First-principles data

Formula; Symmetry; Functional; Remark; Result; observed
chromium tungsten oxide CrWO4; I4_1md; r²SCAN+U; -; "highest magnetic moment on any atom 2.47 μ_B; saturation magnetisation μ_0M_s 0.73 T; E(lowest non-FM order) − E(FM) 15.3 meV per magnetic atom"; -
Gd2 N1 O4 U1; R3m; r2SCAN; the magnetic order is undecided; "highest magnetic moment on any atom 6.84 μ_B; saturation magnetisation μ_0M_s 0.00 T; E(lowest non-FM order) − E(FM) -10 meV per magnetic atom"; -
MoCl2; C2/m; r²SCAN+U+rVV10; -; "highest magnetic moment on any atom 2.53 μ_B; saturation magnetisation μ_0M_s 0.00 T; E(lowest non-FM order) − E(FM) -487 meV per magnetic atom"; -
KCuF4; Cmc21; r2SCAN; -; "highest magnetic moment on any atom 1.11 μ_B; saturation magnetisation μ_0M_s 0.00 T; E(lowest non-FM order) − E(FM) -182 meV per magnetic atom"; -
orthorhombic Fe3B; Pnma; PBE; -; "highest magnetic moment on any atom 2.23 μ_B; saturation magnetisation μ_0M_s 1.80 T; absolute spin polarisation at the Fermi level 22 %; E(lowest non-FM order) − E(FM) 134 meV per magnetic atom"; Fe3B (phase not stated): saturation magnetisation = 1.6 T (298 K)
LiCr2N2; I4/mmm; r2SCAN; -; "highest magnetic moment on any atom 2.31 μ_B; saturation magnetisation μ_0M_s 0.00 T; absolute spin polarisation at the Fermi level 0.0 %; E(lowest non-FM order) − E(FM) -250.6 meV per magnetic atom"; -
thorium chromium silicide ThCr2Si2; I4/mmm; PBE; -; "highest magnetic moment on any atom 2.29 μ_B; saturation magnetisation μ_0M_s 0.00 T; absolute spin polarisation at the Fermi level 0.0 %; E(lowest non-FM order) − E(FM) -158 meV per magnetic atom"; ordered moment = 1.2 μB (for Cr, give or take 0.15, at 1.5 K, by neutron diffraction, on a powder)
Mn2CrN4; Fd-3m; r2SCAN; -; "highest magnetic moment on any atom 2.84 μ_B; saturation magnetisation μ_0M_s 1.36 T; absolute spin polarisation at the Fermi level 85 %; E(lowest non-FM order) − E(FM) 37.5 meV per magnetic atom"; -
LiNi2Ga; Fm-3m; r2SCAN; -; "highest magnetic moment on any atom 0.20 μ_B; saturation magnetisation μ_0M_s 0.09 T; absolute spin polarisation at the Fermi level 38 %; E(lowest non-FM order) − E(FM) 5.7 meV per magnetic atom"; -
lithium technetium bromide Li2TcBr6; P312; r²SCAN+rVV10; -; "highest magnetic moment on any atom 2.15 μ_B; saturation magnetisation μ_0M_s 0.00 T; E(lowest non-FM order) − E(FM) -18 meV per magnetic atom"; -
thorium cobalt germanide ThCo2Ge2; I4/mmm; r2SCAN; -; "highest magnetic moment on any atom 0.99 μ_B; saturation magnetisation μ_0M_s 0.25 T; absolute spin polarisation at the Fermi level 7 %; E(lowest non-FM order) − E(FM) 8 meV per magnetic atom"; -
VMn2As; Fm-3m; r2SCAN; -; "highest magnetic moment on any atom 3.45 μ_B; saturation magnetisation μ_0M_s 0.87 T; absolute spin polarisation at the Fermi level 71 %"; -
cesium osmium fluoride Cs2OsF6; P-3m1; r2SCAN; the magnetic order is undecided; "highest magnetic moment on any atom 1.00 μ_B; saturation magnetisation μ_0M_s 0.00 T; E(lowest non-FM order) − E(FM) 0.0 meV per magnetic atom"; -
cesium lithium ruthenium oxide CsLiRu2O6; P-31m; r²SCAN+rVV10; -; "highest magnetic moment on any atom 1.45 μ_B; saturation magnetisation μ_0M_s 0.00 T; E(lowest non-FM order) − E(FM) -169 meV per magnetic atom"; -
hübnerite (MnWO4); -; r²SCAN+rVV10; -; "highest magnetic moment on any atom 4.05 μ_B; saturation magnetisation μ_0M_s 0.00 T; E(lowest non-FM order) − E(FM) -25 meV per magnetic atom"; ordered moment = 4.6 μB (for Mn, at a low temperature, by neutron powder diffraction, on a polycrystal)
B3 Cr2 O8; I2_12_12_1; r²SCAN+U; the magnetic order is undecided; "highest magnetic moment on any atom 1.96 μ_B; saturation magnetisation μ_0M_s 0.00 T"; -
manganese technetium oxide MnTcO3; P-1; r²SCAN+U; -; "highest magnetic moment on any atom 4.04 μ_B; saturation magnetisation μ_0M_s 0.00 T; E(lowest non-FM order) − E(FM) -116 meV per magnetic atom"; -
copper iron oxide Cu2Fe3O5; C2/m; r²SCAN+U; -; "highest magnetic moment on any atom 3.98 μ_B; saturation magnetisation μ_0M_s 0.00 T; absolute spin polarisation at the Fermi level 0.0 %; E(lowest non-FM order) − E(FM) -38 meV per magnetic atom"; -
cobalt nickel silicide CoNiSi; P6_3/mmc; r2SCAN; -; "highest magnetic moment on any atom 1.37 μ_B; absolute spin polarisation at the Fermi level 0.0 %"; -
LuFe2; P63/mmc; r2SCAN; -; "highest magnetic moment on any atom 2.55 μ_B; saturation magnetisation μ_0M_s 0.94 T; absolute spin polarisation at the Fermi level 63 %; E(lowest non-FM order) − E(FM) 28 meV per magnetic atom"; LuFe2 (Fd-3m): ordered moment = 1.67 μB (for Fe, polarized neutron scattering), saturation moment per atom = 0.99 μB (4.2 K, saturation magnetization)
lithium copper manganese oxide Li3Cu3Mn2O10; C2/m; r²SCAN+U; -; "highest magnetic moment on any atom 2.65 μ_B; saturation magnetisation μ_0M_s 0.00 T; E(lowest non-FM order) − E(FM) -47 meV per magnetic atom"; -
NiMn2O4; Fdd2; r²SCAN+U+rVV10; -; "highest magnetic moment on any atom 3.31 μ_B; saturation magnetisation μ_0M_s 0.00 T; E(lowest non-FM order) − E(FM) -61 meV per magnetic atom"; NiMn2O4 (Fd-3m): saturation moment per atom = 0.0943 μB (cation distribution parameter y = 0.80)
Ca1 Cl1 Ni1 O2; Cmcm; r²SCAN+U; the magnetic order is undecided; "highest magnetic moment on any atom 0.94 μ_B; saturation magnetisation μ_0M_s 0.00 T; E(lowest non-FM order) − E(FM) -0.4 meV per magnetic atom"; -
lanthanum nickel tin arsenide La5NiSnAs; Fmmm; r2SCAN; the magnetic order is undecided; "highest magnetic moment on any atom 0.30 μ_B; saturation magnetisation μ_0M_s 0.00 T; absolute spin polarisation at the Fermi level 0.0 %; E(lowest non-FM order) − E(FM) -3 meV per magnetic atom"; -
CoReF6; R-3; r2SCAN; -; "highest magnetic moment on any atom 2.58 μ_B; saturation magnetisation μ_0M_s 0.00 T"; -
As4 O15 V3; P1; r²SCAN+U; the magnetic order is undecided; "highest magnetic moment on any atom 1.52 μ_B; saturation magnetisation μ_0M_s 0.04 T; E(lowest non-FM order) − E(FM) -8 meV per magnetic atom"; -
calcium cobalt oxide CaCoO3; P2_1/c; r²SCAN+U; the magnetic order is undecided; "highest magnetic moment on any atom 2.37 μ_B; saturation magnetisation μ_0M_s 0.65 T; E(lowest non-FM order) − E(FM) 0.0 meV per magnetic atom"; -
mercury osmium oxide Hg2Os2O7; Fd-3m; r2SCAN; -; "highest magnetic moment on any atom 1.00 μ_B; saturation magnetisation μ_0M_s 0.00 T; absolute spin polarisation at the Fermi level 0.0 %; E(lowest non-FM order) − E(FM) -150 meV per magnetic atom"; -
strontium cobalt aluminum oxide Sr2CoAl2O7; P-42_1m; r2SCAN; -; "highest magnetic moment on any atom 3.02 μ_B; saturation magnetisation μ_0M_s 0.00 T; E(lowest non-FM order) − E(FM) -28 meV per magnetic atom"; -
Fe1 O8 Rb1 S2; P2/m; r²SCAN+U; -; "highest magnetic moment on any atom 3.41 μ_B; saturation magnetisation μ_0M_s 0.00 T; E(lowest non-FM order) − E(FM) -4 meV per magnetic atom"; -
C2 Si2 U3; I4/mmm; r2SCAN; the magnetic order is undecided; "highest magnetic moment on any atom 2.17 μ_B; absolute spin polarisation at the Fermi level 78 %"; -
lithium ruthenium silicide Li3Ru5Si2; I4/mmm; r2SCAN; -; "highest magnetic moment on any atom 1.15 μ_B; saturation magnetisation μ_0M_s 0.25 T; absolute spin polarisation at the Fermi level 17 %; E(lowest non-FM order) − E(FM) 4 meV per magnetic atom"; -